- B3Al5N8 [Pm]: PBE calculated band gap 3.86 eV
- PbGeBr2I2 [R-3m], on the lattice of PbGeCl2I2: rev-vdW-DF2 mean distance to the nearest neighbour 3.022 Å, mean distance from the Br site to its 3 nearest neighbours 2.858 Å
- In2SeS [Pm], -3% uniaxial strain along [100], other dimensions held: PBE+D3(BJ) (remark: doubtful) mean electronic relative permittivity 7.882, long-wavelength refractive index (mean over directions) 2.808
- Sn3Ge7C2 [Cm]: optB86b-vdW volume 22.0 Å³/atom
- yttrium scandium indium nitride (YScIn2N4) [Fmmm], ε_[010] = +1.5%, uniaxial: vdW-DF mean electron mass 0.16 m_e
- platinum zirconium titanium sulfide (PtZrTiS6), nanosheet: r²SCAN calculated smallest direct gap 1.465 eV
- GeSi2O6 [C222], ε_[010] = +0.5%, uniaxial: PET-OMAD-S (machine-learned potential) volume 14.7 Å³/atom
- cesium tin iodide (CsSnI3) [Pm-3m], using the CsSnBr3 cell parameters: PBEsol longitudinal speed of sound in a polycrystal 3.232 km/s, transverse speed of sound in a polycrystal 1.530 km/s, elastic Debye temperature 151.7 K
- CdSiO3 [C2/m], using the HgSiO3 cell parameters: vdW-DF mean electron mass 0.35 m_e
- PbMg3S2Se2 [Cmmm]: PET-OMat-S (machine-learned potential) shear modulus (Hill average) 32.55 GPa, Young's modulus (Hill average) 82.65 GPa, Poisson's ratio (Hill average) 0.269, longitudinal speed of sound in a polycrystal 4.660 km/s, transverse speed of sound in a polycrystal 2.618 km/s, elastic Debye temperature 309.8 K
- rutile VO2 [P42/mnm]: PBE density of states within about 0.2 eV of the Fermi level 0.516 states/eV per atom, spin polarisation near the Fermi level 97.97 %, largest spin moment on one atom 1.034 μB
- CsKI2 [R-3m], at 2 GPa: PBEsol shear modulus (Hill average) 6.26 GPa, Young's modulus (Hill average) 17.02 GPa, elastic constant C11 28.35 GPa, elastic constant C12 11.88 GPa, elastic constant C13 19.73 GPa
- ordered PtS0.5Se1.5, nanosheet, -2% equibiaxial in-plane strain: LDA (remark: doubtful) electron affinity 4.11 eV
- silver bismuth selenide (AgBiSe2) [P4/mmm]: PBEsol calculated band gap 0.00 eV; vs experiment: AgBiSe2 (P-3m1): band gap 0.6 eV (at an unstated temperature)
- α-NaFeO2-type KBiS2, P2/m chemical order, 50% hetero-pairs: MACE-MPA-0+D3(BJ) (machine-learned potential) energy relative to the R-3m order 0.001 meV/atom
- GeSe, sheet: PBEsol (remark: without LO-TO splitting) top optical phonon 283 cm-1
- strontium lead hafnium oxide (Sr2PbHf3O9) [P4/mmm]: PBE mean electron mass 0.83 m_e
- ZrHfSiO6 [P2], under an applied pressure of 0.5 GPa: PBEsol volume 20.6 Å³/atom
- Sn6S5Se [Amm2]: PET-OMAD-S (machine-learned potential) volume 23.4 Å³/atom
- Cs4ZrGeCl12 [R-3m]: PBEsol elastic constant C33 20.43 GPa, elastic constant C44 5.38 GPa, Poisson's ratio (Hill average) 0.273, longitudinal speed of sound in a polycrystal 2.364 km/s, transverse speed of sound in a polycrystal 1.320 km/s, elastic Debye temperature 140.4 K
- 1T-HfSe2: HSE06 calculated band gap 1.05 eV; vs experiment: band gap 1.1 eV
- LiNbO3-type LiTaO3: PET-OMat-S (machine-learned potential) volume 10.8 Å³/atom; vs experiment: volume 10.57 Å³/atom (293 K, diffraction)
- titanium tungsten oxide (TiWO5) [Pmn21]: PBEsol longest distance from W to its first shell of neighbours 2.096 Å
- ordered In0.75Ga0.25P0.5As0.5 [Cm], ε_[010] = -1%, uniaxial: PBEsol energy relative to the unstrained cell 0.725 meV/atom, uniaxial stress, positive in tension -0.892 GPa
- α-quartz SiO2, ε_[0001] = -2.4%, uniaxial: PBE volume 13.2 Å³/atom; vs experiment: unstrained SiO2 (P3221): volume 12.56 Å³/atom (diffraction)
- theta-TaN: r²SCAN volume 10.8 Å³/atom; vs experiment: volume 10.78 Å³/atom (diffraction)
- zinc iron selenide (ZnFe2Se4) [Fd-3m], AFM, alternating (001) planes: PBE volume 19.2 Å³/atom
- titanium molybdenum silicide (TiMoSi4) [Amm2], (100) plane strained biaxially by +2.4%, remaining dimensions unchanged: PBEsol (remark: doubtful) energy relative to the unstrained cell 14.07 meV/atom
- niobium zirconium oxide (NbZr3O8) [I4/mmm]: PBEsol (remark: doubtful) density of states within about 0.4 eV of the Fermi level 0.333 states/eV per atom
- Au-In-Sn compound AuInSn2 [P-3m1]: PET-MAD-S 1.6 (machine-learned potential) bulk modulus 45 GPa
- RuAsP [Pmn21], -0.75% uniaxial strain along [001]: PBE lowest optical phonon at the zone centre (negative if imaginary) 129.6 cm⁻¹
- Al-Cu compound Al2Cu [I4/mmm]: PBEsol (remark: without LO-TO splitting) top optical phonon 277 cm-1